According to r2SCAN, ThLa2BaO6 (space group P-3m1) has a volume per atom of 17 Å^3/atom.
According to r2SCAN, VCoNi2 (space group Cmcm) (no spin) has a volume per atom of 11 Å^3/atom.
At the r2SCAN level, GdLa4S4Cl (space group C2/m) shows a volume per atom of 25 Å^3/atom.
At the PBE level, BeCaGe (space group P4/nmm) (no spin) shows a volume per atom of 19 Å^3/atom.
According to PBE, chromium arsenide (space group Pnma) has a volume per atom of 15 Å^3/atom. When it is measured, the volume is 15.57 Å³/atom (diffraction).
At the r2SCAN level, ReMoKO6 (space group P4mm) shows a volume per atom of 13 Å^3/atom.
At the r2SCAN+rVV10 level, ZnK4Sb2 (space group R-3m) shows a volume per atom of 42 Å^3/atom.
According to r2SCAN, AgTlOF2 (space group Cmcm) has a volume per atom of 14 Å^3/atom.
According to r2SCAN, Mg7Ag (space group C2/m) has a volume per atom of 21 Å^3/atom.
According to r2SCAN+rVV10, AlRh(BO3)2 (space group R-3) has a volume per atom of 8 Å^3/atom.
According to r2SCAN, BaRhSn (space group P213) has a volume per atom of 30 Å^3/atom.
According to PBE, Re11Pd2Al7 (space group P4/mmm) has a volume per atom of 14 Å^3/atom.
According to r2SCAN+rVV10, ZnBrCl (space group Pmm2) has a volume per atom of 26 Å^3/atom.
According to r2SCAN, MoOs6Si3 (space group P4mm) has a volume per atom of 13 Å^3/atom.
According to PBE, CrY2H6 (space group Fm-3m) has a volume per atom of 10 Å^3/atom.
According to r2SCAN+U, PdFe2O4 (space group I4_1/amd) has a volume per atom of 11 Å^3/atom.